compound, symmetry, system, method, calculated energy gap [eV], observed
GaTe, R3m, -, r²SCAN, 0.4, "GaTe (monoclinic layered, C2/m): band gap = 1.66 eV (photoluminescence)"
PbCdS2, P4/mmm, on the lattice of PbCdSe2, GGA-PBEsol, 0.0, -
SrPbAsBr, Pmm2, -, PBE0@PBE, 1.5, -
AgZn, R-3m, on the lattice of CuZn, r2SCAN+rVV10, 0.0, "unstrained AgZn (phase not stated): band gap = 0 eV (metallic, no gap)"
Sn2SrCaZr4O12, I4/mmm, -, LDA, 2.7, -
Fe4Ni, Fmmm, +2% biaxial strain in the (001) plane, GGA-PBE, 0.0, -
rock-salt CdS, Fm-3m, +1.5% biaxial strain in the (001) plane, LDA (VWN), 0.0, "unstrained CdS (wurtzite, P63mc): band gap = 2.45 eV (direct)"
alpha-Fe2O3, R-3c, spins ferromagnetic, LDA, 0.0, Fe2O3 (R-3c): band gap = 2.1 eV (300 K)
cubic ZrO2, Fm-3m, -, HSE06@PBE, 5.4, "band gap = 5.8 eV (cubic fluorite, indirect)"
wurtzite AlN, -, -0.8% biaxial strain in the (10-10) plane, GW (G₀W₀@PBE), 6.2, "unstrained AlN (adamantine, P63mc): band gap = 6.2 eV (300 K)"
1T-HfS2, P-3m1, +1% uniaxial strain along [11-20], PBE+D3(BJ), 0.9, "unstrained HfS2 (1T octahedral layered, P-3m1): band gap = 1.96 eV"
MgGeSSe, R3m, -, HSE, 1.4, -
Ba2FeWO6, Fm-3m, -1% biaxial strain in the (001) plane, GGA-PBE, 0.0, -
Ga2AlP3, P3m1, on the lattice of Ga2AlAs3, HSEsol, 1.7, -
SnGePb3, R3m, -, GGA-PBEsol, 0.0, -
ordered AlP0.5As0.5, R3m, on the lattice of Ga2PAs, PBE0, 2.8, -
CdIn2Se4, P-42m, "+1% biaxial strain in the (001) plane, other dimensions held", LDA, 0.7, "unstrained CdIn2Se4 (α, P-42m): band gap = 1.55 eV (indirect, photoconductivity)"
rock-salt SrO, Fm-3m, at 6 GPa, WC, 3.2, SrO (Fm-3m) at ambient pressure: band gap = 6.0 eV
4H-SiC, P63mc, +2.4% uniaxial strain along [1-100], GGA-PBE, 2.1, "unstrained SiC (4H, P63mc): band gap = 3.2 eV (indirect)"
SnTeO5, Pnma, -, r²SCAN, 0.2, -
paraelectric LiNbO3, -, -, GW (G₀W₀@PBE), 3.6, "LiNbO3 (phase not stated): band gap = 4.19 eV (6 K, indirect, optical absorption)"
TaNb5N6, P-62m, -1.6% biaxial strain in the (0001) plane, GGA-PBEsol, 0.0, -
γ-GaSe, R3m, +3% biaxial strain in the (0001) plane, HSEsol, 0.8, unstrained GaSe (R3m): band gap = 2.0 eV
Pb2SbNbO6, Amm2, -, PBE0, 3.6, -